DFT results

Calculations on a neutral H vacancy (VH) (next to 1 S) in Cs<sub>2</sub>H<sub>2</sub>SSe (space group P1) (36-atom cell) with HLE17 yield a computed widest gap near the Fermi level of 3.029 eV and a computed gap between filled and empty levels of 1.015 eV. With r2SCAN meta-GGA, we obtain for Y<sub>8</sub>P<sub>4</sub>TeSe<sub>3</sub> (space group Imm2) a formation energy of -1.99 eV/atom. Calculations on an ultrathin sheet of Sn<sub>3</sub>GeSSe<sub>7</sub> (space group Cm) (1 layer) with r2SCAN meta-GGA yield a hole mass (harmonic mean over directions) of 0.358 m_e. With DD-PBE0, we obtain for Sb on the P site (SbP) in Be<sub>2</sub>GeSiP<sub>4</sub> (space group I-4) (1 in 16) a computed widest gap near the Fermi level of 1.158 eV and a computed gap between filled and empty levels of 1.158 eV. Calculations on Mo<sub>2</sub>NbTa<sub>2</sub>S<sub>10</sub> (space group Cm) with rVV10 yield a volume of 19.3 Å³/atom. Calculations on Ni on the Cu site (NiCu) (8-fold site) in Cu<sub>4</sub>Ag<sub>5</sub> (space group I4/mmm) (6.25% Ni) with DFT (PBEsol) yield a density of states within about 0.4 eV of the Fermi level of 0.330 states/eV per atom. With DFT (PBEsol), we obtain for Al<sub>2</sub>CuPt<sub>2</sub>FeTi<sub>2</sub> (space group P-4m2) a density of states within about 0.4 eV of the Fermi level of 0.527 states/eV per atom, a spin polarisation near the Fermi level of 20.44 % and a largest spin moment on one atom of 1.526 μB. Calculations on the (001) facet of Bi<sub>2</sub>SSe<sub>2</sub> (space group Pnma) (5.8 Å film) with HISS yield a computed smallest direct gap of 1.683 eV. With PBEsol+SOC, we obtain for Np2TaRh9 (space group P-3m1) a magnetic moment of 0.19 μB/atom. With r2SCAN meta-GGA, we obtain for a neutral Se vacancy in Fr4TiSe4 (space group I-42m) (36-atom cell, from the pure elements) a formation energy of 3.96 eV. Calculations on the neutral H interstitial (H<sub>i</sub>) in Zn<sub>2</sub>PdF<sub>6</sub> (space group P-31m) (27-atom cell) with r²SCAN+SOC (remark: doubtful: a missing or small moment may come from starting with too little spin, or none) yield a density of states within about 0.4 eV of the Fermi level of 0.452 states/eV per atom. Calculations on As substituting for Te (site 5 of 5) in Cd4Hg2SeTe5 (space group P3m1) (1 in 15) with HSE06 hybrid DFT (remark: doubtful: it includes the strain energy of another functional's geometry) yield a substitution energy of 1.41 eV. With PET-OMat-S (machine-learned potential), we obtain for the (100) facet of CuIrBa (space group C2/m) (15.9 Å film) a surface energy of 0.51 J/m2. With DFT (PBEsol), we obtain for the (110) surface of Ti4FeRh (space group P4/mmm) (4.2 Å film) a surface energy of 2.23 J/m2. With r2SCAN meta-GGA, we obtain for the (100) facet of tetragonal copper cadmium germanium selenide (14.3 Å film) a mean distance to the nearest neighbour of 2.387 Å, a distance between the film's outermost nuclei of 14.57 Å and a shortest distance between two atoms of 2.248 Å. Calculations on NbCuTe2 (space group P21/m) with PBEsol+DMFT yield a largest lasting moment of a d shell in the paramagnet of 0.110 μB, a largest instantaneous moment of a d shell of 1.730 μB and a mass enhancement of the quasiparticles of 1.092. With revTPSS, we obtain for Cr on the Pt site (CrPt) in fluorite-type Sn<sub>2</sub>Pt (1 in 8) a density of states within about 0.4 eV of the Fermi level of 0.355 states/eV per atom, a net spin moment of the cell of 3.235 μB and a largest spin moment on one atom of 2.886 μB. Calculations on Se on the O site (Se<sub>O</sub>) (site 1 of 3) in K<sub>4</sub>V<sub>2</sub>O<sub>7</sub> (tetrapotassium divanadate) (space group C2/m) (14.3% Se) with HSE06 hybrid DFT yield a computed widest gap near the Fermi level of 3.808 eV and a computed gap between filled and empty levels of 3.808 eV. With r²SCAN+SOC, we obtain for a neutral Au vacancy in Ba2AuSi (space group R3m) (28-atom cell, from the pure elements) (remark: doubtful: it includes the strain energy of another functional's geometry) a formation energy of 1.84 eV. Calculations on an ultrathin sheet of ZnSnTe<sub>2</sub> (space group P6<sub>3</sub>mc) (2 layers) with HISS (remark: doubtful) yield an electron affinity of 5.75 eV. Calculations on the (110) surface of AgBO2 (space group I-42d) (11.5 Å film) with r2SCAN meta-GGA yield an ionization potential of 5.87 eV. With PBEsol+DMFT, we obtain for V<sub>2</sub>TiN (space group P4/nmm) a largest lasting moment of a d shell in the paramagnet of 0.338 μB, a largest instantaneous moment of a d shell of 1.914 μB and a mass enhancement of the quasiparticles of 1.336. Calculations on Al<sub>2</sub>InScN<sub>4</sub> (space group C2/m) with r2SCAN meta-GGA yield an electron effective mass of 0.60 m_e. With HSE06 hybrid DFT, we obtain for hexagonal close-packed nickel a density of states within about 0.4 eV of the Fermi level of 0.369 states/eV per atom, a spin polarisation near the Fermi level of -36.53 % and a largest spin moment on one atom of 0.959 μB. In the lab, Ni (Fm-3m) shows an ordered moment of 0.62 μB (for Ni, neutron scattering).